ordered CaTi0.5Zr0.5O3 in P4/mmm, #123, at 2 GPa by r2SCAN meta-GGA → a-axis lattice constant 5.605 angstrom, lattice constant c 4.000 angstrom, crystal density 4.166 g/cm3, average nearest-neighbor distance ⟨dNN⟩ 2.119 angstrom, shortest center-to-vertex distance in the Zr coordination polyhedron 2.000 angstrom, first-shell Zr bond distance (max.) 2.045 angstrom
Mn6AlGaC2 in Fm-3m, +1.6% uniaxial strain along [111] by r2SCAN meta-GGA → DOS within ~0.2 eV of EF 0.622 states/eV per atom, near-EF spin polarization -19.13 %, largest local spin magnetic moment μ_spin 2.943 μ_B
scandium monogermanide in Cmcm, #63 by PET-MAD-S 1.6 (machine-learned potential) → E_f -0.90 eV/atom
CdZn4SSe4 in R3m by GGA-PBE → E_f -0.68 eV/atom
BaBiHfNaO6 in I-4m2, #119 by r2SCAN meta-GGA → a-axis lattice constant 5.858 angstrom, lattice constant c 8.284 angstrom, crystal density 7.520 g/cm3, average nearest-neighbor distance ⟨dNN⟩ 2.233 angstrom
GeMoSi in I4mm, #107 by GGA-PBEsol → mean atomic volume 14.1 Å³/atom
BaFLiTe in P4/nmm, #129 by GGA-PBE → hole conductivity effective mass (directional harmonic mean) 0.649 mₑ
indium monosulfide in P6_3/mmc, #194 by HSE06 hybrid DFT → computed energy gap 1.74 eV [measured: InS (Pnnm): band gap 1.9 eV (single crystal, 300 K, optical measurements)]
cubic perovskite lead metastannate in Pm-3m, #221 by HSE06@PBE → computed energy gap 2.78 eV [measured: PbSnO3 (Fd-3m): band gap 2.8 eV (powder, UV-vis diffuse reflectance)]
ordered Ta0.25Nb0.75As0.5P0.5 in Cm, #8, +2% biaxial strain in the (001) plane by r2SCAN meta-GGA → mean atomic volume 17.1 Å³/atom
CdS in P63mc, on the lattice of CdSe by GGA-PBE → GH 18.01 GPa, Young's modulus (Voigt–Reuss–Hill average) 44.30 GPa, C11 53.03 GPa, C12 17.14 GPa, C13 12.24 GPa [measured: unstrained CdS (B4 (α-ZnS type), P63mc): C11 84.31 GPa (300 K); unstrained CdS (P63mc): Young's modulus 45 GPa; unstrained CdS (greenockite, P63mc): C12 55.4 GPa (single crystal); unstrained CdS (hexagonal, P63mc): shear modulus 15 GPa (polycrystal, 293 K); unstrained CdS (wurtzite, P63mc): C13 46.3 GPa]
GaAlP2 in P-4m2 by GGA-PBE → mean atomic volume 21.2 Å³/atom
ScCdInO4 in R3m, at 6 GPa by GGA-PBE → a-axis lattice constant 3.449 angstrom, lattice constant c 27.85 angstrom, crystal density 5.837 g/cm3, average nearest-neighbor distance ⟨dNN⟩ 2.105 angstrom, shortest center-to-vertex distance in the Sc coordination polyhedron 1.992 angstrom, first-shell Sc bond distance (max.) 2.122 angstrom
AuGa4InSe8 in F-43m, #216 by GGA-PBEsol → mean atomic volume 22.9 Å³/atom
ordered K0.25Li1.75O in P-43m, #215 by GGA-PBE → crystal density 2.048 g/cm3, average nearest-neighbor distance ⟨dNN⟩ 2.090 angstrom, a-axis lattice constant 4.973 angstrom, mean distance between the potassium site and the 10 closest atoms 2.434 angstrom
Nb2AsP in Cm, -1.5% uniaxial strain along [100] by r2SCAN meta-GGA → mean atomic volume 16.6 Å³/atom